DFT results

With DFT-PBEsol, we obtain for NbVN2 (Pmm2) (-0.5% uniaxial strain along [100]) a mean density of states in a window of roughly ±0.4 eV centred on E_F of 0.188 states/eV per atom, a strain energy E_s of 0.411 meV per atom and a tension-positive uniaxial stress of -2.607 GPa.
With DFT-PBEsol, we obtain for calcite-type NiCO3 a volume of 9 Å^3/atom. When NiCO3 (R-3c) is measured, the volume is 9.05 Å³/atom (diffraction).
Calculations on MoSeTe (P-6m2) (-4.5% biaxial strain in the (0001) plane) with rVV10 yield a volume of 22 Å^3/atom.
Calculations on BiSbSeTe2 (Cm) with r2SCAN+rVV10 (remark: doubtful: it includes the strain energy of another functional's geometry) yield an energy measured from that of the C2/m ordering with an unlike-pair fraction of 56% of 1.869 meV per atom.
Calculations on SiSn (P6_3mc) with DFT (LDA) yield an elastic constant C44 of 34.61 GPa, a ν (Hill average) of 0.231, an empirically estimated Vickers hardness of 6.559 GPa, a longitudinal acoustic velocity (polycrystalline average) of 5.132 km/s, a v_t (polycrystal) of 3.036 km/s and a θ_D from elastic constants of 338.6 K.
Calculations on Ru2Rh (Cmcm) (-1.6% uniaxial strain along [100]) with DFT-r2SCAN yield a volume of 13 Å^3/atom.
With HSE06@PBE, we obtain for GaAl3N4 (Pm) (+3.6% uniaxial strain along [100], other dimensions held) a calculated band gap of 4.5 eV. As measured, Al0.75Ga0.25N (alloy, wurtzite, P63mc) has a band gap of 5.25 eV (film, 300 K, deep-UV photoluminescence).
Calculations on Ta3WMo3 (R3m) (-0.75% biaxial strain in the (0001) plane) with EAM (force field) yield a strain energy E_s of 2.346 meV per atom and an avg. in-plane stress (+ = tension) of -3.035 GPa.
Calculations on WMoBi2Cl2 (P-6m2) with RPBE yield a mean density of states in a window of roughly ±0.2 eV centred on E_F of 0.960 states/eV per atom, a DOS spin polarization near E_F of 24.91 % and a maximum local spin moment of 1.014 Bohr magnetons.
With DFT-PBE, we obtain for ZrNbSi2 (Pmmm) (on the lattice of ZrHfSi2) a calculated band gap of 0.0 eV.
With DFT-PBEsol, we obtain for CuAl2 (Fm-3m) (on the lattice of PtAl2) a mean NN distance of 2.553 Å and an average Cu-site bond length (8 nearest neighbors) of 2.553 Å.
Calculations on Fe2PCl (P4mm) with r2SCAN+rVV10 yield a calculated band gap of 0.0 eV.
Calculations on a 2D form of InTe (-1% biaxial strain in its plane) with DFT (LDA) yield an electron affinity of 3.9 eV.
Calculations on MgGeO2 (C2/m) with DFT (LDA) yield an average electron effective mass of 0.51 mₑ.
Calculations on WTiSi2 (Pmc2_1) (-1.5% uniaxial strain along [010]) with DFT-r2SCAN yield a lattice constant a of 3.930 Å, a b-axis length of 4.757 Å, a c of 6.079 Å, a calculated density of 8.411 g cm⁻³, a mean NN distance of 2.468 Å and a minimum first-shell coordination distance d_min of W of 2.489 Å.
Calculations on TaTiC2 (P6_3mc) (at 5 GPa) with DFT-PBEsol yield a mean density of states in a window of roughly ±0.2 eV centred on E_F of 0.500 states/eV per atom.
Calculations on HfRuTi2O8 (P2) with DFT-PBE yield a heat of formation of -2.5 eV per atom.
With r2SCAN+D3(BJ)-ATM, we obtain for Al2GeSiO7 (Cm) a heat of formation of -2.8 eV per atom.
Calculations on Ni4Bi3Sb (P-6m2) (+3% uniaxial strain along [1-100], other dimensions held) with PET-MAD-S 1.6 (machine-learned potential) yield a strain energy E_s of 7.783 meV per atom and a tension-positive uniaxial stress of 4.339 GPa.
Calculations on W2CuPt (Pmm2) with DFT-PBEsol yield a heat of formation of 0.0 eV per atom.
Calculations on Pb2ZrHfO6 (Pmm2) (+0.8% uniaxial strain along [001]) with DFT-PBE yield an average electron effective mass of 0.34 mₑ.
With PET-OMat-S (machine-learned potential), we obtain for MnFePt6 (P4/mmm) a volume of 15 Å^3/atom.
With PET-OMat-S (machine-learned potential), we obtain for Hg6SeS2Te3 (P31m) a heat of formation of -0.1 eV per atom.
With optB88-vdW, we obtain for Ag3Bi (Pm-3m) (remark: doubtful) an average Fermi velocity of 10.61 10⁵ m/s.